Q: What does DFT (r2SCAN) give for Ba6Ca7 [R-3m]?
A: The average volume per atom is 55.8 Å^3/atom.

Q: What does DFT (r2SCAN) give for BaCuAs2O7 [P21/c]?
A: The average volume per atom is 14.6 Å^3/atom.

Task: estimate the hybrid DFT (HSE06) result for Na2SiO3 [Cmc21].
Answer: average volume per atom 12.9 Å^3/atom
In the lab, it shows a volume of 12.58 Å³/atom (diffraction).

Q: What does r²SCAN+rVV10 give for Mn5Si3-type Ti5Si3?
A: The average volume per atom is 15.2 Å^3/atom.
When Ti5Si3 (P63/mcm) is measured, the volume is 15.57 Å³/atom (diffraction).

Task: estimate the DFT (r2SCAN) result for Ca2GaPN4 [I-4].
Answer: average volume per atom 12.4 Å^3/atom

Q: What does DFT (r2SCAN) give for Fe4Ga [I4/m]?
A: The average volume per atom is 12.2 Å^3/atom.

Q: What does HSE06+D3 give for LiBC [P63/mmc]?
A: The average volume per atom is 7.2 Å^3/atom.

Q: What does DFT (r2SCAN) give for GdHg3 [P63/mmc]?
A: The average volume per atom is 23.8 Å^3/atom.

Q: What does DFT (r2SCAN) give for TaNi3Pt4 [I4/mmm]?
A: The average volume per atom is 13.8 Å^3/atom.

Task: estimate the DFT (r2SCAN) result for Cu3Au2 [P4/m].
Answer: average volume per atom 14.0 Å^3/atom

Q: What does HSEsol give for β-HgS [F-43m]?
A: The average volume per atom is 25.0 Å^3/atom.
In experiments on it, the volume is 25.05 Å³/atom (diffraction).

Q: What does r²SCAN+rVV10 give for Ga2TeS2 [Cc]?
A: The average volume per atom is 24.2 Å^3/atom.